Computed values

Calculations on GeSb2Se4 (I-4m2, no. 119) (at a pressure of 1 GPa) with PBEsol yield a volume of 25.0 Å3/atom.
With rev-vdW-DF2, we obtain for Ge2SbAsTe5 (P3m1, no. 156) (-0.8% [1-100] uniaxial strain) a lattice constant a of 4.189 Å, a unit-cell parameter c of 16.92 Å, a ρ_calc of 6.297 g/cm3, a mean nearest-neighbour (NN) spacing of 2.924 Å, a shortest Sb–neighbor distance in the first coordination shell of 2.995 Å and a maximum distance from Sb to its first-shell neighbors of 3.188 Å.
With r2SCAN, we obtain for SrSi2 (P4132) a lowest optical-branch frequency at the BZ center (negative for an imaginary mode) of 65.03 cm-1.
Calculations on Sn5SSe4 (R-3m, no. 166) (ε_biax = +0.5% in the (0001) plane) with PBEsol yield a computed band gap of 0.00 eV.
With PBEsol, we obtain for Ca2TiRuO6 (I4/m, no. 87) (remark: doubtful: the cells may be in different spin or electronic states, so their differences needn't come from the stated change) a near-Fermi-level density of states (DOS, window half-width ≈ 0.2 eV) of 0.634 states/eV per atom.
With PET-OMat-S (machine-learned potential), we obtain for La2Al3In (Pmm2, no. 25) a lowest optical-branch frequency at the BZ center (negative for an imaginary mode) of 69.30 cm-1.
Calculations on β-mercury(II) sulfide (F-43m, no. 216) with Stillinger-Weber (force field) yield a volume of 25.1 Å3/atom. Measurements on it find a volume of 25.05 Å³/atom (diffraction).
With PET-OMat-S (machine-learned potential), we obtain for TiBrCl (Imma, no. 74) a volume of 22.8 Å3/atom.
Calculations on MnRuO3 (R3c) (+1% biaxial strain in the (0001) plane) with CHGNet 0.3.0 (machine-learned potential) yield a volume of 11.1 Å3/atom.
With AM05, we obtain for Pb2ZrHfO6 (P4/mmm) (remark: doubtful) a conduction-band effective mass of 0.27 m0.
With PET-OMat-S (machine-learned potential), we obtain for Cd4SeS3 (P-43m) a B_0 of 50 GPa.
Calculations on CoNi4Si10 (R-3m, no. 166) with MACE-MPA-0 (machine-learned potential) yield a formation energy from the elements of -0.39 eV/atom.
Calculations on HfTi5N6 (P-31m) with r2SCAN+SOC yield a near-Fermi-level density of states (DOS, window half-width ≈ 0.4 eV) of 0.422 states/eV per atom.
With PBEsol, we obtain for HgCdSTe (P3m1, no. 156) (+1.5% [11-20] uniaxial strain) a volume of 29.7 Å3/atom.
Calculations on TiCu (Amm2, no. 38) (-3% [100] uniaxial strain) with PBE yield a volume of 14.5 Å3/atom. As measured, unstrained TiCu (P4/mmm) has a volume of 14.08 Å³/atom (diffraction).
Calculations on Gd2Ru3Ga9 (Cmcm) with PBE+U yield a volume of 17.2 Å3/atom.
With MACE-MPA-0 (machine-learned potential), we obtain for MgCuOS (Pmmm, no. 47) (remark: without LO-TO splitting) a maximum zone-center phonon frequency (no LO-TO splitting) of 573 cm-1.
With EAM (force field), we obtain for CoPd (P3m1, no. 156) a volume of 13.2 Å3/atom.
With r2SCAN+rVV10, we obtain for rhombohedral Bi2Se3 (R-3m) (remark: without LO-TO splitting) a maximum zone-center phonon frequency (no LO-TO splitting) of 183 cm-1. Experiment gives Bi2Se3 (R-3m) a highest zone-centre phonon of 172 cm⁻¹ (rhombohedral alpha, single crystal, Raman spectroscopy).
With LDA, we obtain for beta-SnSe (Cmcm) (-1.5% biaxial strain in the (010) plane) a strain energy E_s of 4.529 meV atom⁻¹ and a mean in-plane stress (negative in compression) of -2.102 GPa.
Calculations on stannite Cu2ZnGeTe4 with PBEsol yield a lattice constant a of 5.990 Å, a unit-cell parameter c of 11.86 Å, a ρ_calc of 6.054 g/cm3 and a mean nearest-neighbour (NN) spacing of 2.556 Å. When it is measured, a = 5.977, c = 11.883 Å (stannite, 300 K) and the density is 6.067 g/cm³ (stannite, 300 K, X-ray).
With PBEsol, we obtain for CaPb3 (Pm-3m) (remark: doubtful) a near-Fermi-level density of states (DOS, window half-width ≈ 0.2 eV) of 0.370 states/eV per atom and an average v_F of 5.453 10⁵ m/s.
Calculations on a sheet of NbW3S8 (uniaxially strained by +2.4% along a shortest lattice vector, transverse dimensions unchanged) with PBEsol yield a near-Fermi-level density of states (DOS, window half-width ≈ 0.2 eV) of 0.278 states/eV per atom, a strain energy E_s of 6.643 meV atom⁻¹ and a uniaxial stress as force per unit width (positive for tension) of 3.101 N/m.
Calculations on HfSi3C3Sn (P3m1, no. 156) with LDA yield a near-Fermi-level density of states (DOS, window half-width ≈ 0.2 eV) of 0.342 states/eV per atom.
Calculations on NiAg2Cu4 (I4mm, no. 107) with PET-OMat-S (machine-learned potential) yield a volume of 13.3 Å3/atom.
Calculations on ScInN2 (P4/mmm, no. 123) with PBEsol yield a volume of 11.9 Å3/atom.
With PBEsol, we obtain for ScAl3C3 (P63/mmc, no. 194) (ε_biax = +2.25% in the (0001) plane) a volume of 11.9 Å3/atom. When unstrained ScAl3C3 (P63/mmc) is measured, the volume is 11.68 Å³/atom (diffraction).
Calculations on ZnB4Sn (Pmmm, no. 47) (at a pressure of 8 GPa) with r2SCAN yield a volume of 10.1 Å3/atom.
Calculations on ZrO2 (P42/nmc) (-0.5% biaxial strain in the (001) plane) with rigid-ion Morse (force field) (remark: doubtful) yield a strain energy E_s of 1.315 meV atom⁻¹ and a mean in-plane stress (negative in compression) of -3.842 GPa.
With r2SCAN, we obtain for thiospinel zinc thiochromite (-1% [001] uniaxial strain) a maximum local spin moment of 2.763 μB.
With PBEsol, we obtain for SiGe (I-4m2, no. 119) (ε_biax = -1.6% in the (001) plane) a volume of 20.9 Å3/atom.
With PBE, we obtain for AgCu7O4 (P2/m, no. 10) a formation energy from the elements of -0.34 eV/atom.